Simulation summary

| formula | symmetry | case | functional | remark | result | expt. |
|---|---|---|---|---|---|---|
| strontium fluoride SrF2 | P42/mnm | - | PBEsol | - | mean κ_lat (T = 300 K) 3.719 W/mK; κ_lat ⊥ c at 300 K 3.314 W/mK; lattice contribution to the c-axis thermal conductivity at 300 K 4.529 W/mK; lattice thermal conductivity (κxx + κyy + κzz)/3 at 300 K with one isotope per element 3.721 W/mK | SrF2 (Fm-3m): thermal conductivity 8 W/(m K) (undoped), thermal conductivity 0.1 W/(cm K), or 10 W/(m K); SrF2 (cubic, Fm-3m): thermal conductivity 8.3 W/(m K) (single crystal, 300 K) |
| ordered In0.25Al0.75N | P3m1 | at 8 GPa | PET-OMAD-S (machine-learned potential) | - | mean κ_lat (T = 300 K) 92.25 W/mK; κ_lat ⊥ c at 300 K 123.5 W/mK; lattice contribution to the c-axis thermal conductivity at 300 K 29.78 W/mK; lattice thermal conductivity (κxx + κyy + κzz)/3 at 300 K with one isotope per element 92.65 W/mK | - |
| Mg4ZnO5 | R-3m | - | r²SCAN | - | mean κ_lat (T = 300 K) 15.18 W/mK; κ_lat ⊥ c at 300 K 18.46 W/mK; lattice contribution to the c-axis thermal conductivity at 300 K 8.596 W/mK; lattice thermal conductivity (κxx + κyy + κzz)/3 at 300 K with one isotope per element 16.00 W/mK | - |
| ordered Zn0.5Cd0.5Te | P-4m2 | 4 + 4 superlattice | r²SCAN | - | mean κ_lat (T = 300 K) 4.314 W/mK; κ_lat ⊥ c at 300 K 4.854 W/mK; lattice contribution to the c-axis thermal conductivity at 300 K 3.235 W/mK; lattice thermal conductivity (κxx + κyy + κzz)/3 at 300 K with one isotope per element 4.406 W/mK | Zn0.5Cd0.5Te (alloy, F-43m): thermal conductivity 2.473 W/(m K) (295 K, photopyroelectric diffusivity and effusivity) |
| magnesium gallium oxide MgGa2O4 | R3m | - | PET-OMat-S (machine-learned potential) | - | mean κ_lat (T = 300 K) 14.53 W/mK; κ_lat ⊥ c at 300 K 13.92 W/mK; lattice contribution to the c-axis thermal conductivity at 300 K 15.74 W/mK; lattice thermal conductivity (κxx + κyy + κzz)/3 at 300 K with one isotope per element 14.68 W/mK | MgGa2O4 (spinel, Fd-3m): thermal conductivity 16.26 W/(m K) (single crystal, 298 K) |
| CdZn2S2Se | I-4m2 | at 2 GPa | PET-OMat-S (machine-learned potential) | - | mean κ_lat (T = 300 K) 12.46 W/mK; κ_lat ⊥ c at 300 K 13.54 W/mK; lattice thermal conductivity (κxx + κyy + κzz)/3 at 300 K with one isotope per element 13.00 W/mK | - |
| Zn2Cd2S3Te | R3m | - | PBEsol | doubtful: two programs disagree under PBEsol | mean κ_lat (T = 300 K) 1.732 W/mK; κ_lat ⊥ c at 300 K 2.195 W/mK; lattice contribution to the c-axis thermal conductivity at 300 K 0.808 W/mK; lattice thermal conductivity (κxx + κyy + κzz)/3 at 300 K with one isotope per element 1.761 W/mK | - |
| copper zinc tin sulfide Cu2ZnSnS4 | I-42m | - | PET-OMat-S (machine-learned potential) | - | mean κ_lat (T = 300 K) 8.410 W/mK; κ_lat ⊥ c at 300 K 8.762 W/mK; lattice contribution to the c-axis thermal conductivity at 300 K 7.707 W/mK; lattice thermal conductivity (κxx + κyy + κzz)/3 at 300 K with one isotope per element 8.512 W/mK | thermal conductivity 3 W/(m K) (300 K, measured total conductivity of a poor electrical conductor) |